Calculated properties

Within DFT-r2SCAN, Tl3NbO4 (Imm2) is found to have a volume of 21.4 Å³/atom.
Within DFT-PBEsol, Cd₄Co (No. 87) is found to have a volume of 18.1 Å³/atom.
MgMoF₆ (No. 148) was studied in DFT-HSE06, where its volume equals 15.1 Å³/atom.
Ta₂Nb₄C₃N₃ (No. 156) was studied in rMS-RPBEl, where its volume equals 10.9 Å³/atom.
Hf₂TiSiO₈ (No. 119) was studied in PET-OMAD-S (machine-learned potential), where its volume equals 11.3 Å³/atom.
LaScO₃ (No. 161) was studied in DFT-PBEsol, where its volume equals 13.1 Å³/atom. Experiment gives LaScO3 (Pnma) a volume of 13.31 Å³/atom (diffraction).
Within DFT-r2SCAN, Zn₂STe (No. 160) (+2% (101̄0) biaxial strain) is found to have a volume of 24.5 Å³/atom.
Within DFT-HSE06, WMnCrAl (No. 216) (remark: doubtful) is found to have a volume of 15.0 Å³/atom.
Within OFR2, W₆PtGa (No. 200) is found to have a volume of 15.4 Å³/atom.
Within PET-MAD-S 1.6 (machine-learned potential), W₃P (No. 223) is found to have a volume of 14.7 Å³/atom.
Within DFT-PBEsol, AgGa₃As₂Se₂ (No. 115) (+2.4% (110) biaxial strain) is found to have a volume of 24.0 Å³/atom.
Hf₃Ti₃Fe₄Ni₂ (No. 139) was studied in DFT-PBEsol, where its volume equals 13.9 Å³/atom.
Within GFN1-xTB (tight binding), GaAlP₂ (No. 115) (under 6 GPa pressure) is found to have a volume of 20.4 Å³/atom.
rock-salt AlAs (Fm-3m) was studied in GFN1-xTB (tight binding), where its volume equals 16.6 Å³/atom. Experimentally, AlAs (F-43m) has a volume of 22.67 Å³/atom (diffraction).
Within DFT-HSE06, defect chalcopyrite MnGa₂S₄ (+3% (001) biaxial strain) is found to have a volume of 22.8 Å³/atom. In the lab, unstrained MnGa2S4 (C2/c) shows a volume of 20.77 Å³/atom (diffraction).
Within DFT-r2SCAN, TaNiGa (I4mm) is found to have a volume of 13.9 Å³/atom.
Cu₄SnPbTe₆ (No. 8) was studied in DFT-PBEsol, where its volume equals 28.4 Å³/atom.
Within DFT-PBEsol, Y₂LiSn (No. 123) is found to have a volume of 24.7 Å³/atom.
Within DFT-r2SCAN, LiCd₂AlS₄ (No. 121) is found to have a volume of 22.5 Å³/atom.
Within r2SCAN+SOC, In₂GaBP₄ (No. 25) is found to have a volume of 20.4 Å³/atom.
TaPd2 (Immm) (-2.25% uniaxial strain along [001]) was studied in DFT-HSE06, where its volume equals 15.4 Å³/atom. Experimentally, unstrained TaPd2 (Immm) has a volume of 15.36 Å³/atom (diffraction).
Within SevenNet-0 (machine-learned potential), delafossite ScCuO₂ (No. 166) is found to have a volume of 13.0 Å³/atom. Experiment gives it a volume of 12.75 Å³/atom (diffraction).
Within DFT-r2SCAN, MgAg₂SiSe₄ (No. 121) is found to have a volume of 23.0 Å³/atom.
Within PET-MAD-S 1.6 (machine-learned potential), Ti₂ZnGe (No. 123) is found to have a volume of 15.2 Å³/atom.
SrLuO₄ (No. 8) was studied in WC, where its volume equals 14.0 Å³/atom.
Rb₂CsKAg₄Te₄ (No. 12) was studied in DFT-r2SCAN, where its volume equals 34.9 Å³/atom.
V₃Ir (No. 225) was studied in LAK, where its volume equals 13.7 Å³/atom. In experiments on V3Ir (Pm-3n), the volume is 13.70 Å³/atom (diffraction).
MgGd₃O (No. 166) was studied in HISS, where its volume equals 23.5 Å³/atom.
Within OFR2, alpha-MoB is found to have a volume of 10.3 Å³/atom. When MoB (I41/amd) is measured, the volume is 10.23 Å³/atom (diffraction).
CaScPt₂ (No. 38) was studied in BEEF-vdW, where its volume equals 21.1 Å³/atom.
HfRhCuSi₂ (No. 22) was studied in DFT-PBEsol, where its volume equals 14.3 Å³/atom.
Within r2SCAN+SOC, In2NSb (P3m1) is found to have a volume of 22.9 Å³/atom.